Computed values

At the PBEsol level, triclinic Y₄PdAuPb₂ in P1̄, no. 2 (2/2 superlattice) shows a density of states within about 0.4 eV of the Fermi energy of 0.655 states/eV per atom.
According to LDA, hexagonal Pd₂Te in P6₃/mmc, no. 194 has a density of states within about 0.4 eV of the Fermi energy of 0.504 states/eV per atom.
At the BLYP level, tetragonal ZrTiMn₂Co₂ in P4̄m2, no. 115 (2/2 superlattice) shows a density of states within about 0.4 eV of the Fermi energy of 1.269 states/eV per atom, a spin polarization near the Fermi level of -6.53 % and a largest atomic spin magnetic moment of 0.985 Bohr magnetons.
According to r2SCAN, tetragonal TiPd₂ in I4/mmm, no. 139 has a density of states within about 0.4 eV of the Fermi energy of 0.594 states/eV per atom.
According to PBEsol, trigonal Sr₂AgHgBi₂ in P3m1, no. 156 (1/1 superlattice) has a density of states within about 0.4 eV of the Fermi energy of 0.407 states/eV per atom and a highest zone-center phonon frequency of the computed cell of 126.1 1/cm.
According to HSEsol+SOC, orthorhombic Pd₂AlSn in Pmc2₁, no. 26 (1/1 superlattice) has a density of states within about 0.4 eV of the Fermi energy of 0.224 states/eV per atom.
At the OFR2 level, orthorhombic TiNb₂Mo₃ in Cmmm, no. 65 shows a density of states within about 0.4 eV of the Fermi energy of 1.077 states/eV per atom.
At the PBEsol level, FeNiPd3Au in Pmmm (1 + 1 superlattice) shows a density of states within about 0.4 eV of the Fermi energy of 0.918 states/eV per atom, a spin polarization near the Fermi level of -47.99 % and a largest atomic spin magnetic moment of 3.170 Bohr magnetons.
According to PBEsol, HfPtCo2Ni2 in P-4m2 (2 + 2 superlattice) has a density of states within about 0.4 eV of the Fermi energy of 1.252 states/eV per atom, a spin polarization near the Fermi level of -43.01 % and a largest atomic spin magnetic moment of 1.278 Bohr magnetons.
At the mTASK level, monoclinic Ta₂Al₃ in C2/m, no. 12 shows a density of states within about 0.4 eV of the Fermi energy of 0.346 states/eV per atom.
At the r2SCAN level, A15 Ti₃Pd shows a density of states within about 0.4 eV of the Fermi energy of 1.248 states/eV per atom.
According to r²SCAN+SOC, tetragonal CaYSeS in P4mm, no. 99 (4/4 superlattice) has a density of states within about 0.4 eV of the Fermi energy of 0.295 states/eV per atom.
At the PBEsol level, orthorhombic Sr₂Ni₄GaGe in Pmm2, no. 25 (1/1 superlattice) (remark: doubtful: the average over energy may be far from the value at the Fermi level itself, and can even change the other way) shows a density of states within about 0.4 eV of the Fermi energy of 0.492 states/eV per atom.
According to PBEsol, Ta2Zn3Pt3 in Pmm2 (1 + 1 superlattice) has a density of states within about 0.4 eV of the Fermi energy of 0.523 states/eV per atom.
According to LDA, tetragonal Ti₂Pt in I4/mmm, no. 139 has a density of states within about 0.4 eV of the Fermi energy of 0.758 states/eV per atom.
According to LDA, monoclinic AgAl in P2₁/m, no. 11 has a density of states within about 0.4 eV of the Fermi energy of 0.239 states/eV per atom.
At the SCAN level, cubic Pd₂AgSn in Fm3̄m, no. 225 shows a density of states within about 0.4 eV of the Fermi energy of 0.366 states/eV per atom.
According to PBEsol, monoclinic FePtCo₂Mn₈ in Pm, no. 6 (remark: doubtful) has a density of states within about 0.4 eV of the Fermi energy of 1.185 states/eV per atom, a spin polarization near the Fermi level of 8.22 % and a largest atomic spin magnetic moment of 1.935 Bohr magnetons.
According to revTPSS, orthorhombic Hf₂Zr₂C₃S in Cmmm, no. 65 (1/1 superlattice) has a density of states within about 0.4 eV of the Fermi energy of 0.267 states/eV per atom.
According to PBEsol, Os4Ga in I4/m has a density of states within about 0.4 eV of the Fermi energy of 0.953 states/eV per atom.
At the vdW-DF2 level, tetragonal MnPd₄Ni₃ in I4/mmm, no. 139 shows a density of states within about 0.4 eV of the Fermi energy of 1.336 states/eV per atom, a spin polarization near the Fermi level of -22.10 % and a largest atomic spin magnetic moment of 3.567 Bohr magnetons.
At the HISS level, cubic SbRh₃ in Pm3̄m, no. 221 shows a density of states within about 0.4 eV of the Fermi energy of 0.243 states/eV per atom.
According to HSE06, orthorhombic Zr₄RuRh₃ in Amm2, no. 38 has a density of states within about 0.4 eV of the Fermi energy of 0.337 states/eV per atom.
At the r²SCAN+SOC level, hexagonal Hf₂AgN in P6₃/mmc, no. 194 shows a density of states within about 0.4 eV of the Fermi energy of 0.429 states/eV per atom.
According to MGGAC, trigonal HfVSe₄ in P3̄m1, no. 164 (2/2 superlattice) has a density of states within about 0.4 eV of the Fermi energy of 0.343 states/eV per atom, a spin polarization near the Fermi level of 72.15 % and a largest atomic spin magnetic moment of 1.515 Bohr magnetons.
At the PBEsol level, La2VWN4 in P4/mmm (1 + 1 superlattice) shows a density of states within about 0.4 eV of the Fermi energy of 0.347 states/eV per atom, a Hill shear modulus of 131.4 GPa, an aggregate Young's modulus Y (VRH) of 321.8 GPa, a single-crystal elastic constant C11 of 496.0 GPa, a single-crystal elastic constant C12 of 172.1 GPa and a single-crystal elastic constant C13 of 92.45 GPa.
According to v2-sregTM, monoclinic CoNiAlSi₂ in P2/m, no. 10 (1/1 superlattice) has a density of states within about 0.4 eV of the Fermi energy of 0.249 states/eV per atom.
According to LDA+SOC, Hf2Zr2CN2 in I-4m2 (1 + 1 superlattice) has a density of states within about 0.4 eV of the Fermi energy of 0.522 states/eV per atom.
According to r²SCAN+rVV10, tetragonal Ir₄CoPtNi₂ in P4̄m2, no. 115 (1/1 superlattice) has a density of states within about 0.4 eV of the Fermi energy of 1.154 states/eV per atom.
According to r2SCAN, trigonal dimolybdenum carbide in P3̄m1, no. 164 has a density of states within about 0.4 eV of the Fermi energy of 0.506 states/eV per atom, a Hill shear modulus of 151.3 GPa, an aggregate Young's modulus Y (VRH) of 385.3 GPa, a single-crystal elastic constant C11 of 498.0 GPa, a single-crystal elastic constant C12 of 138.4 GPa and a single-crystal elastic constant C13 of 196.4 GPa. In experiments on Mo2C (Pbcn), the shear modulus is 139 GPa (ultrasonic pulse-echo). In experiments on Mo2C (phase not stated), the Young's modulus is 533.48 GPa (293 K).
According to vdW-DF2, tetragonal Cr₂Fe₄CoRu in P4̄m2, no. 115 (1/1 superlattice) (remark: doubtful: the cells may be in different spin or electronic states, so their differences needn't come from the stated change) has a density of states within about 0.4 eV of the Fermi energy of 1.335 states/eV per atom, a spin polarization near the Fermi level of 1.65 % and a largest atomic spin magnetic moment of 0.892 Bohr magnetons.
At the r2SCAN level, cubic CaLaGa₄ in F4̄3m, no. 216 shows a density of states within about 0.4 eV of the Fermi energy of 0.497 states/eV per atom.